Simulation summary

rock-salt thorium nitride was studied in DFT (r2SCAN), where its lattice constant a equals 5.170 Å. When it is measured, a = 5.159 Å (NaCl type, 298 K, melted, up to 1.2% oxygen impurity, Debye-Scherrer X-ray diffraction).

Within HSE06+D3, beryllonite (sodium beryllium phosphate) is found to have a formation energy of -2.62 eV per atom.

Within revPBE, spinel ZnSc2S4 is found to have a lattice constant a of 10.626 Å. Experiment gives it a = 10.483 Å (spinel).

BaM (space group #194) was studied in r²SCAN0, where its computed band gap equals 4.13 eV.

wurtz-stannite Cu2MgSiS4 was studied in RPBE, where its formation energy equals -0.66 eV per atom.

Within r²SCANh, chalcopyrite zinc silicon diphosphide is found to have a formation energy of -0.42 eV per atom. When it is measured, the formation enthalpy is -123.9 kJ/mol.

Within r²SCANh, francisite (BiCu3O2(SeO3)2Cl) is found to have a computed least direct gap of 2.62 eV.

L12 Cu3Au (space group Pm-3m) was studied in hybrid DFT (HSE06), where its bulk modulus equals 135 GPa. Measurements on it find a bulk modulus of 152 GPa.

Within HSE06+D3, spherocobaltite (cobaltous carbonate) (remark: D3 may have made this false) is found to have a volume of 9.2 Å³ per atom. In experiments on it, the volume is 9.39 Å³/atom (diffraction).

Within DFT (PBEsol), HgIn2Te4 (space group #121) is found to have a lattice constant a of 6.179 Å and a lattice constant c of 12.544 Å. In experiments on HgIn2Te4 (I-42m), a = 6.186, c = 12.37 Å (defect stannite).

Ba3GeS5 (space group #62) was studied in DFT-LDA, where its formation energy equals -1.70 eV per atom.

β-Ti3Au (space group Pm-3n) was studied in OFR2, where its volume equals 16.1 Å³ per atom. When it is measured, the volume is 16.54 Å³/atom (diffraction).